DFT results

When CSi7 [I-42m] is calculated with PET-MAD-S 1.6 (machine-learned potential), the volume is 17.1 Å³/atom. We ran DFT-PBEsol on Mg$_3$ZrHf$_2$O$_9$ [P4/mmm] and found that its lowest optical phonon at the zone centre (negative if imaginary) is -254.9 cm⁻¹. When Fe$_2$PBr [P4mm] (no spin) is calculated with DFT (LDA), the density of states within about 0.4 eV of the Fermi level is 0.891 states/eV per atom. When Pb$_2$SnTiO$_6$ [P2$_1$/c] (+3% biaxial strain in the (001) plane) is calculated with DFT (LDA), the electron effective mass is 0.43 m_e. We ran DFT-PBEsol on HfTa$_2$Nb$_2$N$_5$ [I4mm] (+1.5% biaxial strain in the (001) plane, other dimensions held) and found that its mean distance to the nearest neighbour is 2.195 Å and its longest distance from N to its first shell of neighbours is 2.366 Å. We ran PET-OMAD-S (machine-learned potential) on a 2D form of lithium aluminum iodide (LiAlI$_4$) and found that its formation energy is -0.96 eV/atom. Measurements on NbN (phase not stated) find a formation enthalpy of -59 kcal/mol (298 K). We ran DFT-PBEsol on zinc blende niobium mononitride [F$\bar{4}$3m] and found that its formation energy is -1.08 eV/atom. When ScLuO$_3$ [P3m1] is calculated with WC, the hole mass (harmonic mean over directions) is 0.848 m_e. We ran vdW-DF-cx on KSrHfBiO6 [F-43m] (+1.5% biaxial strain in the (001) plane) and found that its calculated smallest direct gap is 0.779 eV. We ran PET-MAD-S 1.6 (machine-learned potential) on InBN$_2$ [P$\bar{4}$m2] and found that its volume is 9.9 Å³/atom. When unstrained SrTiO3 (I4/mcm) is measured, the volume is 11.84 Å³/atom (diffraction). When tetragonal strontium titanium oxide (+1% uniaxial strain along [001]) is calculated with PET-OMat-S (machine-learned potential), the volume is 12.3 Å³/atom. When ZrTi2Zn2Sn2 [Fmmm] (-2% biaxial strain in the (010) plane) is calculated with DFT-PBE, the energy relative to the unstrained cell is 12.40 meV/atom and the mean in-plane stress, positive in tension is -5.303 GPa. When ZrPtS4 [P2/m] (-2% biaxial strain in the (100) plane) is calculated with GW (G0W0@PBE), the calculated smallest direct gap is 1.399 eV. When Pb$_4$S$_2$SeTe [P2/m] (-0.5% biaxial strain in the (001) plane) is calculated with optB88-vdW, the volume is 29.9 Å³/atom. Experiment gives FeBr3 (R-3) a density of 4.5 g/cm³ (hexagonal) and a = 6.42, c = 18.4 Å (α-TiCl3 type, X-ray diffraction). We ran rev-vdW-DF2 on FeBr3 [R-3] (remark: not the ground state) and found that its density is 4.547 g/cm³, its mean distance to the nearest neighbour is 2.547 Å, its lattice constant a is 6.387 Å, its lattice constant c is 18.33 Å and its mean distance from the Fe site to its 6 nearest neighbours is 2.547 Å. As measured, unstrained NiAl (Pm-3m) has a volume of 11.96 Å³/atom (diffraction). We ran EAM (force field) on B2 nickel monoaluminide [Pm$\bar{3}$m] (-2.4% uniaxial strain along [001]) and found that its volume is 11.3 Å³/atom. We ran DFT (LDA) on Sn2GeSiO8 [I-4] and found that its electron effective mass is 0.23 m_e. We ran PBE+D3(BJ) on Ge2CO2 [I-4m2] (-1.6% biaxial strain in the (001) plane) and found that its volume is 12.0 Å³/atom. When TaNbP$_2$ [Pmm2] (-0.8% uniaxial strain along [010]) is calculated with DFT-PBE, the longest distance from Ta to its first shell of neighbours is 2.540 Å and the mean transverse strain is 0.302 %. We ran revTPSS on LiIr [P$\bar{6}$m2] (+6.75% shear strain between [0001] and [11-20]) (remark: doubtful) and found that its mean Fermi velocity is 4.827 10⁵ m/s. When CdHg3Se4 [P-43m] (-1.5% biaxial strain in the (001) plane) is calculated with DFT-r2SCAN, the energy relative to the unstrained cell is 1.544 meV/atom and the mean in-plane stress, positive in tension is -0.563 GPa. When Zn$_2$STe [P$\bar{4}$m2] is calculated with LDA+U, the lowest optical phonon at the zone centre (negative if imaginary) is 76.06 cm⁻¹. We ran DFT (LDA) on MnFePtCo$_5$ [Pmmm] (-1.2% uniaxial strain along [001]) and found that its density of states within about 0.2 eV of the Fermi level is 1.784 states/eV per atom, its spin polarisation near the Fermi level is 21.12 % and its largest spin moment on one atom is 2.361 μB. When K$_5$PS$_4$Cl$_2$ [Amm2] (on the lattice of Ag5PS4Cl2) is calculated with PBE0@PBE, the calculated band gap is 4.00 eV. We ran DFT-PBE on MnTe [P63/mmc] (at 3 GPa) and found that its magnetic moment is 0.00 μB/atom. When Bi2RuFeO6 [R3] (-3.6% biaxial strain in the (0001) plane) is calculated with DFT-PBEsol, the magnetic moment is 0.40 μB/atom. When GeSi$_2$O$_6$ [C222] (+1.6% biaxial strain in the (010) plane) is calculated with DFT-PBEsol, the volume is 15.0 Å³/atom. We ran rev-vdW-DF2 on WReTe4 [P-6m2] (at 3 GPa) and found that its volume is 23.9 Å³/atom. In experiments on AlN (F-43m), the highest zone-centre phonon is 646 cm⁻¹ (film, infrared spectroscopic ellipsometry). We ran PET-MAD-S 1.6 (machine-learned potential) on rock salt aluminium nitride (+0.8% biaxial strain in the (111) plane) (remark: without LO-TO splitting) and found that its highest zone-center phonon is 427 cm-1. We ran DFT-PBEsol on Sr$_2$PtSO$_6$ [C2/m] (remark: without LO-TO splitting) and found that its highest zone-center phonon is 739 cm-1. We ran DFT-PBEsol on RbNbF$_3$ [Pm$\bar{3}$m] (at 12 GPa) and found that its density of states within about 0.2 eV of the Fermi level is 0.968 states/eV per atom. When a 2D form of WMoO$_6$ (+1% biaxial strain in its plane) is calculated with GLLB-SC, the calculated band gap is 2.97 eV.